Calculated properties

Hf2InC MAX phase in P63/mmc, Zn substituting for In, 1 in 8 by rev-vdW-DF2 → density of states within about 0.4 eV of the Fermi level 0.305 states/eV per atom
Bi2Sb2Se3Te3, neutral Sb vacancy (next to 1 Se and 5 Te) in a sheet, 20-atom cell, from the pure elements by PET-OMat-S (machine-learned potential) → formation energy 1.49 eV
NbWV2O8 in Cmm2 by PBEsol → density of states within about 0.4 eV of the Fermi level 0.434 states/eV per atom, spin polarisation near the Fermi level 10.09 %, largest spin moment on one atom 1.406 μB
ordered W0.75Mo0.25O3 in P4mm, neutral Mo-on-W antisite defect (site 3 of 3), 32-site supercell by PBEsol → mean outward shift of the defect site's first shell of neighbours -0.008 Å, largest shift of a host atom 0.017 Å
MgAg in R-3m, (10-10) surface, 3.4 Å film by PBE → work function 3.32 eV
L12 ScPt3 in Pm-3m, (111) surface, 6.9 Å film by PBE → mean distance to the nearest neighbour 2.798 Å, distance between the film's outermost nuclei 4.664 Å, shortest distance between two atoms 2.776 Å
Fe2Ni in I4/mmm, Cr-for-Fe substitution, doped with 25% chromium and biaxially strained by -2% in the (001) plane by PBE (remark: doubtful) → density of states within about 0.4 eV of the Fermi level 1.032 states/eV per atom, spin polarisation near the Fermi level -34.20 %, net spin moment of the cell 5.284 μB, largest spin moment on one atom 2.314 μB
matteuccite (NaH3SO5), N-for-O substitution (site 5 of 5), 10% N-doped by PBE0@PBE (remark: doubtful) → computed widest gap near the Fermi level 5.271 eV
InBi in P4/nmm, Ge-for-In substitution, 25% Ge-doped by r2SCAN → density of states within about 0.4 eV of the Fermi level 0.335 states/eV per atom
Al5PAs4 in I-4, (100) surface, 17.8 Å film by HSE06@PBE → ionization energy 4.98 eV
LiNbS3 in R-3 by PBEsol → lattice constant a 6.151 Å, lattice constant c 17.39 Å, density 3.429 g/cm³, mean distance to the nearest neighbour 2.368 Å, shortest distance between two atoms 2.330 Å
ordered Hg0.5Zn0.5Se in P3m1, (11-20) surface, 6.2-Å-thick slab by revPBE → ionization energy 5.57 eV
NiAl5 in C2/m, (100) surface, 6.7-Å-thick slab by r2SCAN (remark: doubtful: it includes the strain energy of another functional's geometry) → surface energy 0.97 J/m2
ordered Sn0.375Si0.125Ge0.5 in Fmm2 by r2SCAN → density 5.226 g/cm³, mean distance to the nearest neighbour 2.522 Å, lattice constant a 8.456 Å, lattice constant b 8.461 Å, lattice constant c 11.99 Å, mean distance from Sn to its 4 nearest neighbours 2.676 Å
Ni6CuAu5 in Pmm2 by r2SCAN (remark: doubtful: it includes the strain energy of another functional's geometry) → formation energy 0.22 eV/atom
Mg2SiO4 in Fd-3m by LDA → volume 9.2 Å³/atom; vs experiment: volume 9.36 Å³/atom (diffraction)